Bi6TeO12 (space group R-3)
functional: r²SCAN+rVV10
atomic volume: 15 Å³ per atom

SrPdGa3 (space group Cmcm)
functional: DFT (LDA)
atomic volume: 19 Å³ per atom

Ba4OF6 (space group P42/nmc)
functional: r²SCAN+rVV10
atomic volume: 21 Å³ per atom

La2HgO4 (space group C2/m)
functional: DFT-r2SCAN
atomic volume: 18 Å³ per atom

Ca3Ni2Ga9 (space group Immm)
functional: DFT-r2SCAN
atomic volume: 18 Å³ per atom

IrSbS (space group Pca21)
functional: DFT-r2SCAN
atomic volume: 19 Å³ per atom
measured: volume 18.23 Å³/atom (diffraction)

Y3Ni2Cu9 (space group Immm)
functional: DFT-r2SCAN
atomic volume: 15 Å³ per atom

GdBiO3 (space group R-3)
functional: DFT-HSE06
atomic volume: 16 Å³ per atom

Mg4Rh7Ge6 (space group Im-3m)
functional: DFT-r2SCAN
atomic volume: 15 Å³ per atom

Li9Sc26Ru18 (space group Cm)
functional: MS2
atomic volume: 19 Å³ per atom

Ca3AlN (space group Pm-3m)
functional: DFT-r2SCAN
atomic volume: 23 Å³ per atom

CaTi2O5 (space group Pmmn)
functional: DFT-PBEsol
atomic volume: 13 Å³ per atom

Nb4O5 (space group P42/nmc)
functional: BEEF-vdW
atomic volume: 12 Å³ per atom
measured: volume 11.83 Å³/atom (diffraction)

Th2CI3 (space group Pbcn)
functional: r²SCAN+D4
atomic volume: 36 Å³ per atom

Cu3NbTe2S2 (space group Cmm2)
functional: DFT-r2SCAN
atomic volume: 23 Å³ per atom

Sc3Te4 (space group R3m)
functional: r²SCAN+rVV10
atomic volume: 29 Å³ per atom